DFT results

Compound	Symmetry	System	expt.	Method	Remark	Result
GaInSe2	P-3m1	+2.4% biaxial strain parallel to (0001)	-	PBE+D3(BJ)	-	lattice strain Δd/d0 of the (0001) planes -1.598 %
InAlPBi	R3m	-	-	LDA	doubtful	density of states N(E) averaged over approximately EF ± 0.2 eV 0.022 states/eV per atom
NaO4I	I4_1/a	uniaxial strain ε = +2.4% along [110]	-	HSE06@PBE	-	calculated band-gap energy 3.96 eV
HfTi3CAs3	R3m	-	-	PET-MAD-S 1.6 (machine-learned potential)	-	E_f -0.91 eV per atom
LiICl2	R-3m	-	-	LDA	-	relative permittivity εr (electronic contribution, averaged over directions) 3.417; directionally averaged long-wavelength refractive index 1.849
Pb2ZrTiO6 (PZT 50/50)	P4/mmm	-	-	PBEsol	-	Debye temperature from elastic constants 463.9 K
SiGe5P8	Pm	-	-	PBE0	-	calculated smallest valence-to-conduction band gap at the same k-point 1.192 eV
Na3PS4 (sodium thiophosphate)	I-43m	uniaxial strain ε = +4.5% along [111]	unstrained Na3PS4 (P-421c): band gap = 4.05 eV (powder, UV-vis diffuse reflectance)	PBEsol	-	calculated smallest valence-to-conduction band gap at the same k-point 2.060 eV